Calculated properties

Crystal & Symmetry & System & Method & Remark & Result & expt. \\
\hline
PdCuO₂ & C2/m, monoclinic & - & HSE06 & - & calculated E_gap 1.01 eV & - \\
Zr₃SiSe & Cmcm, orthorhombic & +1.6% biaxial strain in the (001) plane & PBEsol & without LO-TO splitting & maximum zone-center phonon frequency (no LO-TO splitting) 351 cm-1 & - \\
Pb₃CdS₂Se₂ & R3m, rhombohedral & -4.5% uniaxial strain along [11-20] & HSE06 & without LO-TO splitting & maximum zone-center phonon frequency (no LO-TO splitting) 252 cm-1 & - \\
zinc-blende lutetium mononitride & - & - & r2SCANh & - & atomic volume 16.9 Å³/atom & LuN (Fm-3m): volume 13.53 Å³/atom (diffraction) \\
Li₂TlPO₄ & I4̄2m, tetragonal & -1% uniaxial strain along [100] & HSE06 & - & calculated E_g^dir 4.518 eV; strain-induced change in total energy 0.094 meV per atom; stress along the uniaxial loading direction (positive for tension) -0.252 GPa & - \\
kesterite Cu2CdGeS4 & I-4 & - & PET-OMat-S (machine-learned potential) & without LO-TO splitting & maximum zone-center phonon frequency (no LO-TO splitting) 333 cm-1 & Cu2CdGeS4 (Pmn21): highest zone-centre phonon 388 cm⁻¹ (powder, 295 K, micro-Raman) \\
Sn₂Y₂Cu₂As₃P & Cm, monoclinic & - & r2SCAN+D3(BJ) & - & formation energy per atom -0.69 eV atom⁻¹ & - \\
RuCoNi₂Si₈ & P4/mmm, tetragonal & - & PBEsol & - & bulk resistivity at room temperature 27.9 μΩ·cm & - \\
B5P2As2Sb & Imm2 & - & PET-OMAD-S (machine-learned potential) & - & lowest zone-center optical phonon frequency (negative if imaginary) 116.7 cm-1; orientation-averaged phonon thermal conductivity at 300 K 113.2 W/(m K); lattice thermal conductivity (κ_xx + κ_yy + κ_zz)/3 at 300 K with one isotope per element 121.0 W/(m K) & - \\
BaMgAsH & P3m1, trigonal & - & mBEEF & - & atomic volume 22.9 Å³/atom & - \\
Hf₂NbVN₂ & Pm, monoclinic & - & HSE06 & - & DOS within ~0.2 eV of E_F 0.253 states/eV per atom & - \\
CaZnBr₂ & R3̄m, rhombohedral & - & r2SCAN & - & lowest zone-center optical phonon frequency (negative if imaginary) 18.00 cm-1; mean high-frequency relative permittivity 3.428; orientationally averaged refractive index in the long-wavelength limit 1.851; birefringence n_∥ − n_⊥ relative to the optic axis -0.112 & - \\
NiAs-type magnesium selenide & - & - & LDA & - & calculated E_g^dir 2.168 eV & MgSe (zinc blende, F-43m): band gap 4.05 eV (300 K) \\
Rb₂Na₂MgZn₃P₄ & Fmm2, orthorhombic & - & TASK & - & CBM effective mass 0.30 m₀ & - \\
CsRb₂AsF₆ & R3, rhombohedral & on the lattice of CsRb2SbF6 & HSE06 & - & lowest zone-center optical phonon frequency (negative if imaginary) 53.16 cm-1 & - \\
BiAgSeS & P3m1, trigonal & - & LDA & - & formation energy per atom -0.22 eV atom⁻¹ & - \\
MgLa₂InN & P4/mmm, tetragonal & - & HSE06 & - & bulk modulus 72 GPa & - \\
MnHgCl₂ & C2/m, monoclinic & +1.6% biaxial strain in the (010) plane & SevenNet-0 (machine-learned potential) & doubtful: it relaxed to a cell whose proportions differ from the given one's by over 8% & atomic volume 31.8 Å³/atom & - \\
NbTiMo₂ & F4̄3m, cubic & - & r2SCAN & - & atomic volume 16.2 Å³/atom & - \\
ScZnAg2 & P4mm & - & HSE06 & - & atomic volume 18.2 Å³/atom & - \\
ZnBiI & Cmcm & -0.8% uniaxial strain along [001] & r2SCAN+D3(BJ) & - & strain-induced change in total energy 0.289 meV per atom; stress along the uniaxial loading direction (positive for tension) -0.324 GPa & - \\
MgTeO₄ & I4̄, tetragonal & on the lattice of MgSeO4 & HISS & - & calculated E_gap 6.33 eV & - \\
TiAs₂O₆Cl₂ & P3̄, trigonal & - & PBEsol+DMFT & - & largest local d moment surviving at long times in the paramagnet 0.000 μB; largest instantaneous d-shell magnetic moment 1.149 μB & - \\
PtCl₃I & C2/m, monoclinic & -1.2% biaxial strain in the (001) plane & LC-ωPBE+SOC & - & calculated E_g^dir 6.141 eV & - \\
α-carbon monoxide & - & at 1 GPa & HSE06+D3 & - & lowest zone-center optical phonon frequency (negative if imaginary) 52.82 cm-1 & - \\
Cd₆S₅Se & P31m, trigonal & - & Stillinger-Weber (force field) & - & elastic modulus C44 37.09 GPa; ν (Hill average) 0.228; v_L (polycrystal) 4.748 km s⁻¹; speed of sound (shear waves, polycrystal) 2.819 km s⁻¹; elastic Debye temperature θ_D 316.6 K & - \\
corundum vanadium trioxide & - & +2% biaxial strain in the (11-20) plane, other dimensions held & optB88-vdW & - & DOS within ~0.2 eV of E_F 0.312 states/eV per atom; DOS spin polarization near E_F 31.61 %; maximum local spin moment 1.048 μB & unstrained V2O3 (R-3c): ordered moment 1.2 μB (for V) \\
SrRuPb₂O₆ & R3̄, rhombohedral & - & OFR2 & - & atomic volume 14.6 Å³/atom & - \\
FeIrSi₂ & P4/mmm, tetragonal & - & MACE-MPA-0 (machine-learned potential) & doubtful: it relaxed to a cell whose proportions differ from the given one's by over 8% & shear modulus (VRH average) 55.43 GPa; Young's modulus (Voigt–Reuss–Hill average) 156.6 GPa; elastic modulus C11 398.9 GPa; elastic modulus C12 247.9 GPa; elastic modulus C13 272.2 GPa; elastic modulus C33 325.2 GPa & - \\
Ir4NbV3 & I4/mmm & - & SevenNet-0 (machine-learned potential) & - & formation energy per atom -0.50 eV atom⁻¹ & - \\
WFe₂Ni & I4/mmm, tetragonal & - & OFR2 & - & DOS within ~0.2 eV of E_F 0.853 states/eV per atom; ⟨v_F⟩ 3.313 10⁵ m/s; DOS spin polarization near E_F -43.07 %; maximum local spin moment 1.691 μB & - \\
PbGe₃Te₈ & P422, tetragonal & - & optB86b-vdW & - & DOS within ~0.4 eV of E_F 0.267 states/eV per atom & - \\